Simulation summary

According to HSE06, spherocobaltite (CoCO$_{3}$) has a computed band gap of 4.41 eV.

At the r2SCAN+rVV10 level, C5H6N4O5 (P21/c) shows a volume of 9.0 Å³ per atom. As measured, it has a volume of 9.75 Å³/atom (296 K, diffraction).